Computed values

TM run on CaLa₅S₈ (calcium lanthanum sulfide) (space group I4̄) finished: enthalpy of formation = -2.3 eV atom⁻¹
DFT (PBEsol) run on YScGe (yttrium scandium germanide) (space group I4/mmm), cell parameters taken from YNbGe finished: electronic density of states near the Fermi level (within about 0.2 eV) = 1.362 states/eV per atom
TPSSh run on FePtAs₆ (iron platinum arsenide) (space group C2/m) (remark: doubtful) finished: theoretical band gap Eg = 0.3 eV
HSEsol run on Rb₂PdF₃I (space group Amm2) finished: theoretical lowest direct bandgap = 2.079 eV
DFT (PBEsol) run on Y₂Co₄Si₃P (space group P4mm), uniaxially strained by +2% along [110] finished: mean atomic volume = 14 Å³/atom
rVV10 run on C₅H₆N₂O₅ (space group P1̄), pressure: 2 GPa finished: lattice constant a = 5.705 Å, b lattice parameter = 6.369 Å, unit cell dimension c = 9.062 Å, density ρ = 1.940 g cm⁻³, average nearest-neighbor distance = 1.125 Å, shortest N–X distance (X in the first shell) = 1.043 Å [experiment: C5H6N2O5 (P-1): a = 5.899, b = 6.929, c = 9.592 Å (single crystal, 298 K, single-crystal X-ray diffraction, on the paper's own axes)]
DFT (PBEsol) run on Ag₂SiO₃ (space group P2₁2₁2₁), uniaxially strained by -0.8% along [010] finished: electron effective mass = 0.58 m_e
DFT-LDA run on ScOI (space group C2/m) finished: mean atomic volume = 21 Å³/atom
hybrid DFT (HSE06) run on ScTlSe₂O₈ (space group P3̄m1) finished: theoretical band gap Eg = 5.8 eV
hybrid DFT (HSE06) run on Sr2NiH4 (space group I4/mmm) finished: theoretical lowest direct bandgap = 1.047 eV
DFT (r2SCAN) run on CsIBr (space group C2/m), C2/m ordering, 50% unlike pairs finished: mean atomic volume = 52 Å³/atom
DFT (r2SCAN) run on HfMo3Ti2N6 (space group P3m1) finished: density ρ = 8.756 g cm⁻³, average nearest-neighbor distance = 2.163 Å, lattice constant a = 2.906 Å, unit cell dimension c = 16.76 Å, average Ti-site bond length (6 nearest neighbors) = 2.128 Å
HSE06+D3 run on As₂SO₂ (space group P1), P1 ordering, 44% unlike pairs finished: total energy with respect to the C2-ordered phase = -28.79 meV per atom
r2SCAN+rVV10 run on SbBSe (space group R3̄m), (0001) in-plane biaxial strain of +1.5% finished: theoretical band gap Eg = 0.0 eV
hybrid DFT (HSE06) run on SrMnSO₆ (space group P312) finished: theoretical band gap Eg = 3.8 eV
DFT (r2SCAN) run on δ-TiH₂, uniaxially strained by +2% along [110] finished: wavenumber of the lowest-lying optical phonon at the Brillouin zone centre (negative if imaginary) = 1073 1/cm
MACE-MPA-0 (machine-learned potential) run on Co-Pt-Ni compound Co₃PtNi₄ (space group P4/mmm) finished: wavenumber of the lowest-lying optical phonon at the Brillouin zone centre (negative if imaginary) = 68.70 1/cm
MACE-MPA-0 (machine-learned potential) run on Y-Hf-Ni compound YHfNi₂ (space group P4/mmm) finished: mean atomic volume = 18 Å³/atom
optB88-vdW run on CsScZnF₆ (cesium scandium zinc fluoride) (space group P312) finished: Hill shear modulus = 14.56 GPa, E_VRH = 39.44 GPa, C11 = 80.45 GPa, C12 = 50.72 GPa, C13 = 32.80 GPa
hybrid DFT (HSE06) run on Ni-Zn-Sn compound Ni₉ZnSn₂ (space group P4/mmm) finished: net magnetic moment μ = 0.4 μB/atom
DFT (r2SCAN) run on Rh-Ag compound Rh₅Ag₃ (space group Pmm2), cell parameters taken from Co₅Ag₃ (remark: doubtful) finished: electronic density of states near the Fermi level (within about 0.2 eV) = 1.144 states/eV per atom
PET-MAD-S 1.6 (machine-learned potential) run on Sc₅SbTe₄ (space group Immm) (remark: without LO-TO splitting) finished: top zone-centre optical mode = 211 1/cm
PBEsol+SOC run on Sc₂Nb₂Fe₂SiGe₃ (space group Cm), (100) in-plane biaxial strain of +1.5% finished: electronic density of states near the Fermi level (within about 0.2 eV) = 0.723 states/eV per atom
DFT (r2SCAN) run on RbMnCl₃ (rubidium manganese chloride) (space group P4/mbm), collinear up-up-down state finished: largest on-site spin moment = 4.524 μB, energy relative to the ferromagnetically initialized state = -21.53 meV per Mn atom [experiment: RbMnCl3 (phase not stated): ordered moment = 4.2 μB (for Mn, 4.2 K, from (102) magnetic line, neutron diffraction)]